compound, space group, case, method, remark, result, experiment
trigonal MgZnSeS, P3m1, -, r2SCAN meta-GGA, -, lattice thermal conductivity along a at 300 K by the Boltzmann equation in r2SCAN 18.86 W/(m K); lattice thermal conductivity along b at 300 K by the Boltzmann equation in r2SCAN 18.86 W/(m K); lattice thermal conductivity along c at 300 K by the Boltzmann equation in r2SCAN 13.62 W/(m K); free path beyond which half of the heat is carried at 300 K by the Boltzmann equation in r2SCAN 107.5 nm; mean lattice thermal conductivity with one isotope of each element at 300 K by the Boltzmann equation in r2SCAN 17.98 W/(m K); share of the heat-carrying phonons' scattering that is by four-phonon collisions at 300 K by the Boltzmann equation in r2SCAN 13.4 %, -
orthorhombic Cs2P2S6, Immm, -, "GIPAW in r2SCAN-L, on the structure from r2SCAN", -, shift of ³¹P 48 ppm; largest span of ³¹P's shielding 528 ppm, -
triclinic Te3SeO8, P-1, -, G₀W₀@r2SCAN, -, "computed excess of the least direct gap over the band gap by G0W0, before the exciton 0.04 eV", -
rhombohedral MnZrO3, R-3, -, r2SCAN+U, -, net magnetic moment 0.00 μB per atom, -
tetragonal Ta4Nb4Ru, I4/mmm, -, "Eliashberg theory (on r2SCAN's linear response, with PBEsol's spin-orbit correction)", -, "Sommerfeld coefficient γ in r2SCAN, with any correction for spin-orbit coupling 38.92 mJ/(mol K²); superconducting temperature by anisotropic Eliashberg theory in r2SCAN, with any correction for spin-orbit coupling 5.8 K; electron-phonon coupling λ 0.79; superconducting temperature by isotropic Eliashberg theory 5.7 K; spread of the superconducting gap over the Fermi surface in r2SCAN, with any correction for spin-orbit coupling 37 %; London penetration depth without defects in r2SCAN, with any correction for spin-orbit coupling 50 nm", -
AgMg2InS4, Cm, -, r2SCAN meta-GGA, -, bulk modulus 55 GPa, -
CaCu2Al3, P6/mmm, -, DFT (PBEsol), -, phonon-limited resistivity at 300 K along the best direction 7.44 μΩ cm; ratio of the highest to the lowest resistivity by direction 1.39; phonon-limited resistivity at 77 K by Ziman's formula 1.27 μΩ cm; rise of the phonon-limited resistivity with temperature at 300 K 0.378 % per K; Drude lifetime of the electrons at 300 K 17.8 fs; plasma energy in PBEsol 5.47 eV, -
CdAl4Sb4S, R3m, temperature: 300, HSE06 hybrid DFT, -, lattice thermal conductivity in its best direction at 300 K by the Boltzmann equation in HSE06 14.44 W/(m K); mean lattice thermal conductivity with one isotope of each element at 300 K by the Boltzmann equation in HSE06 12.55 W/(m K); share of the heat-carrying phonons' scattering that is by four-phonon collisions at 300 K by the Boltzmann equation in HSE06 19.6 %; free path beyond which half of the heat is carried at 300 K by the Boltzmann equation in HSE06 94.8 nm; lattice thermal conductivity along a at 300 K by the Boltzmann equation in HSE06 14.44 W/(m K); lattice thermal conductivity along b at 300 K by the Boltzmann equation in HSE06 14.44 W/(m K), -
tetragonal Ta5SeS, I4mm, -, DFT (PBEsol), -, phonon-limited resistivity at 300 K along the best direction 23.24 μΩ cm; ratio of the highest to the lowest resistivity by direction 2.46; phonon-limited resistivity at 77 K by Ziman's formula 5.03 μΩ cm; rise of the phonon-limited resistivity with temperature at 300 K 0.357 % per K; Drude lifetime of the electrons at 300 K 12.9 fs; plasma energy in PBEsol 3.62 eV, -
monoclinic Na5Zr2F13(31-1) surface, C2/m, -, r2SCAN meta-GGA, -, surface energy 0.51 J/m², -
cubic Ti2Rh6B, Fm-3m, -, r2SCAN meta-GGA, -, formation energy -0.73 eV per atom, -
orthorhombic Al5As3S3, Pmm2, -, HSE06 hybrid DFT, -, computed least direct gap 2.25 eV, -
tetragonal CuCr2O4, I4_1/amd, -, r2SCAN+U, -, "gain of a non-coplanar order over the lowest flat or collinear one 0.0 meV per magnetic atom; angle between the nearest spins that lie on no one line 112 °; magnetisation with spins free to turn 0.39 T; lead of the lowest order, collinear or not, over parallel spins 95 meV per magnetic atom", -
cubic Ba2LuIrO6, Fm-3m, -, r2SCAN meta-GGA, -, shear modulus 85 GPa; Young's modulus 217 GPa, -
monoclinic Ta3Te4Se2, C2/m, -, "r2SCAN+rVV10, at 300 K with vibrations", -, volume at 300 K with vibrations by r2SCAN 25.77 Å³ per atom, -
orthorhombic PtGeS(010) surface, Pca2_1, -, r2SCAN+rVV10, -, surface energy 1.01 J/m², -
orthorhombic YPdZn, Pnma, -, r2SCAN meta-GGA, -, formation energy -0.77 eV per atom, -
monoclinic Sc6CN2, C2/m, -, linear response in r2SCAN, -, electron-phonon coupling λ 0.24, -
monoclinic OsSbTe, P2_1/c, -, r2SCAN meta-GGA, -, density 10.82 g/cm³; energy above competing phases -2 meV/atom; cohesive energy 4.44 eV/atom, "density 10.96 g/cm³ (arsenopyrite type, 298 K, X-ray density)"
LiCu2Si, Fm-3m, -, r2SCAN meta-GGA, -, "phonon-limited resistivity at 300 K along the best direction in r2SCAN, with any correction for spin-orbit coupling 5.39 μΩ cm", -
monoclinic TmMoO4F(010) surface, P2_1/c, -, r2SCAN+rVV10, -, surface energy 0.66 J/m², -
tetragonal MgHg4Te5, I-4, -, r2SCAN meta-GGA, -, formation energy -0.37 eV per atom, -
monoclinic Ca2BiMnO6, P2_1/c, temperature: 300, Boltzmann equation in the hybrid HSE06, -, "mean width of the phonons, as a share of their frequency, at 300 K by the Boltzmann equation in HSE06 3.41 %; share of the lattice thermal conductivity that is tunnelling between modes at 300 K by the Boltzmann equation in HSE06 30.88 %", -
alpha-GaGeTe, -, -, r2SCAN+D4, without LO-TO splitting, highest zone-center phonon frequency 297 cm⁻¹, "highest zone-centre phonon 296 cm⁻¹ (alpha, trigonal layered, 300 K, Raman scattering)"